First-principles data

1. cubic cobalt diselenide(001) surface, 8.8 Å film: PBE workfunction 4.64 eV
2. α-cristobalite-like carbon dioxide(100) surface, 4.1 Å film: LDA EA 3.28 eV
3. C15b Ni5Zr: PBE largest local spin magnetic moment μ_spin 0.252 μ_B
4. ordered PbSe0.5Te0.5(11-20) surface in R-3m, no. 166, 4.4 Å film: PBEsol ⟨dNN⟩ 2.871 angstrom, slab thickness between the outermost nuclei 2.366 angstrom, shortest interatomic contact 2.821 angstrom
5. AlGaNP(11-20) surface in P3m1, no. 156, 3.5 Å film: LDA EA 3.42 eV
6. hexagonal close-packed zinc: PBEsol atomic volume 13.9 A^3/atom; vs lab value: volume = 15.21 Å³/atom (diffraction)
7. C3Si2 in R3m, no. 160, V_C^0 defect (site 1 of 6), 40-atom cell, Si-rich: SevenNet-l3i5 (machine-learned potential) E_form 2.67 eV
8. rock-salt HfC in Fm-3m, (001) surface, 11.6 Å film: r2SCAN (remark: doubtful: it includes the strain energy of another functional's geometry) surface energy 1.90 J m⁻²; vs lab value: HfC (phase not stated): mean surface energy = 1.825 J/m² (1773 K, multiphase equilibrium)
9. ZrTiO4 in I-4m2, (100) surface, 7.8 Å film: PBEsol E_vac − E_VBM 6.87 eV
10. LaCa3Si8 in P-4m2, no. 115, Al_Si defect (site 1 of 4), 12.5% Al: revPBE density of states within about 0.4 eV of the Fermi energy 0.298 states/eV per atom
11. Sc2TiSiO7 in Cm: rigid-ion Morse (force field) (remark: without LO-TO splitting) highest phonon wavenumber at q = 0 (without LO–TO splitting) 1002 cm-1
12. Y3Pd4 in R-3, neutral Pd-on-Y antisite, 28-atom cell, Y-rich: PBEsol E_form 3.14 eV
13. Sb4As2PNF2 in Cm, no. 8: PBE computed band gap Eg 0.15 eV
14. GaAl5Se6, free-standing 2D crystal: LDA (remark: doubtful: it includes the strain energy of another functional's geometry) E_mix (reference: GaSe and AlSe sheets of the same type) -3.574 meV/atom
15. ordered Si0.5Ge0.5(11-20) surface in P3m1, no. 156, 7.9 Å film, hydrogen-capped: SevenNet-0 (machine-learned potential) E_surf with the bulk solid and H2 molecules as reference states 0.124 J m⁻²
16. FeKTe2 in C2/c, no. 15, under +3% of biaxial strain in the (010) plane: PBEsol largest local spin magnetic moment μ_spin 2.945 μ_B